Calculated properties

| Formula | Space group | Case | observed | Method | Remark | Result |
|---|---|---|---|---|---|---|
| EuIr4B4 | P42/n | - | volume = 12.84 Å³/atom (diffraction) | PBE+U | - | cell volume per atom 13.2 A^3/atom |
| NdRh2As2 | P4/nmm | - | - | GGA-PBE | - | max. atomic spin moment m_s 3.062 μ_B |
| corundum-type gallia | - | external pressure of 15 GPa | Ga2O3 (C2/m) at ambient pressure: volume = 10.44 Å³/atom (273 K, diffraction) | GGA-PBEsol | - | cell volume per atom 9.2 A^3/atom |
| WSe2 | P42/mnm | - | WSe2 (P63/mmc): formation enthalpy = -190.2 kJ/mol (298.15 K, third-law evaluation of vapour pressures at 1173-1423 K, uncertainty 10 kJ/mol, Knudsen effusion) | LDA | - | enthalpy of formation -0.02 eV per atom |
| Hf4S7Se | P3m1 | -2.25% biaxial strain parallel to (0001) | - | GW (G0W0 from PBE) | - | calculated E_g 1.22 eV |
| cristobalite-type boron phosphate | I-4 | uniaxial [100] strain of -0.5% | - | MACE-MPA-0 (machine-learned potential) | - | strain energy 0.102 meV atom⁻¹; tension-positive uniaxial stress -0.597 GPa |
| In4Sb3As | P3m1 | - | - | GGA-PBEsol | doubtful: it includes the strain energy of another functional's geometry | enthalpy of formation -0.05 eV per atom |
| Nb2PtCu | P4/mmm | - | - | LDA | - | calculated E_g 0.00 eV |